Formula & Symmetry & Case & Method & Remark & Result & experiment \\
\hline
N2 Sr1 Zr1 & I-42d & at a pressure of 4.5 GPa & LAK & - & electron band mass 0.70 mₑ & - \\
ilmenite-type MnGeO3 & - & biaxially strained by -1% in the (0001) plane & SevenNet-0 (machine-learned potential) & - & average volume per atom 10.8 A^3/atom & unstrained MnGeO3 (Pbca): volume = 12.20 Å³/atom (diffraction) \\
ordered Cd0.25Hg0.5Zn0.25S & P3m1 & - & DFT (PBEsol) & - & a-axis lattice constant 4.047 angstrom; cell parameter along the c axis 13.37 angstrom; crystal density 6.190 g cm⁻³; average nearest-neighbor distance 2.455 angstrom & - \\
ordered Hf0.5Zr0.5Se1.75Te0.25 & Cm & at a pressure of 3 GPa & r2SCAN+D3(BJ) & - & a-axis lattice constant 24.92 angstrom; lattice constant b 3.729 angstrom; cell parameter along the c axis 6.471 angstrom; crystal density 6.974 g cm⁻³; average nearest-neighbor distance 2.665 angstrom; shortest Zr–neighbor distance in the first coordination shell 2.648 angstrom & - \\
F6 In1 Pd1 & P-1 & -2.4% axial strain in the [100] direction & r2SCAN meta-GGA & - & a-axis lattice constant 4.912 angstrom; lattice constant b 5.087 angstrom; cell parameter along the c axis 5.557 angstrom; crystal density 5.188 g cm⁻³; average nearest-neighbor distance 1.994 angstrom; shortest Pd–neighbor distance in the first coordination shell 1.963 angstrom & - \\
Co1 In4 & Im-3m & - & HSE06 hybrid DFT & - & theoretical band gap 0.00 eV & - \\
Ca3 Li2 Mg2 P4 & P-3m1 & - & MACE-MPA-0+D3(BJ) (machine-learned potential) & - & min. optical phonon freq. at Γ (imag. as negative) 96.49 cm^-1 & - \\
Ga6 Sc1 Y1 & P4/mmm & - & PET-MAD-S 1.6 (machine-learned potential) & - & average volume per atom 18.1 A^3/atom & - \\
Cu1 Rh2 Zr1 & I4/mmm & - & RPA@r2SCAN & - & E_f -0.56 eV atom⁻¹ & - \\
Nb1 Ni2 & I4/mmm & - & PET-OMat-S (machine-learned potential) & - & G_H 62.03 GPa; Young's modulus E in the Hill approximation 168.0 GPa; elastic modulus C11 232.5 GPa; elastic modulus C12 203.0 GPa; elastic modulus C13 125.6 GPa; elastic modulus C33 361.9 GPa & - \\
CuAgSc2S3Te & Cm & on the lattice of CuAgAl2S3Te & rMS-RPBEl & doubtful & directionally averaged hole effective mass (harmonic mean) 0.915 mₑ & - \\
C6 Si5 Sn1 & R3 & -1% axial strain in the [0001] direction & r2SCAN meta-GGA & - & directionally averaged hole effective mass (harmonic mean) 0.596 mₑ; total energy per atom referenced to zero strain 1.799 meV atom⁻¹; uniaxial stress (tension positive) -5.082 GPa & - \\
corundum-type Mg4Ta2O9 & - & at a pressure of 12 GPa & DFT (PBEsol) & - & average volume per atom 10.1 A^3/atom & Mg4Ta2O9 (P-3c1) at ambient pressure: volume = 10.82 Å³/atom (diffraction) \\
ordered Zr0.2Ti0.8Se2 & P-3m1 & - & r2SCAN+D3(BJ) & - & average volume per atom 22.5 A^3/atom & - \\
Hf1 O4 V1 & C2/m & biaxially strained by +2.4% in the (001) plane & PBEsol+DMFT & - & theoretical band gap 0.41 eV & - \\
O3 Pb1 Zn2 & Immm & - & PBEsol+U & - & theoretical band gap 1.84 eV & - \\
Rb2Sn2O3 & R-3m & +2.4% shear strain between [1-100] and [0001] & DFT (PBEsol) & - & average nearest-neighbor distance 2.335 angstrom; shortest O–neighbor distance in the first coordination shell 2.054 angstrom; maximum first-shell O–neighbour separation r_max 2.059 angstrom & - \\
rock-salt ZrN & Fm-3m & +1.5% shear strain between [001] and [110] & HSE06 hybrid DFT & - & theoretical band gap 0.00 eV & unstrained ZrN (Fm-3m): band gap = 0 eV (a metal, no gap) \\
SrCaPb & Pnma & +3.6% shear strain between [010] and [001] & r2SCAN meta-GGA & - & electron band mass 0.26 mₑ & - \\
Nb1 S1 Se1 & P3m1 & - & DFT-LDA & doubtful: it includes the strain energy of another functional's geometry & E_f -1.11 eV atom⁻¹ & - \\
Cu2TiSeTe2 & Cmc21 & - & r2SCAN meta-GGA & - & E_f -0.48 eV atom⁻¹ & - \\
B3 N4 Sc1 & P-43m & ordered P-43m structure & HSE06 hybrid DFT & - & a-axis lattice constant 3.957 angstrom; crystal density 3.576 g cm⁻³; average nearest-neighbor distance 1.689 angstrom & - \\
Ba2 O6 Sr1 W1 & C2/m & - & GW (G0W0 from r2SCAN) & - & theoretical direct gap E_g,dir 4.701 eV & - \\
Cu2SnTe3 & Imm2 & at 1 GPa & r2SCAN meta-GGA & - & average volume per atom 28.2 A^3/atom & - \\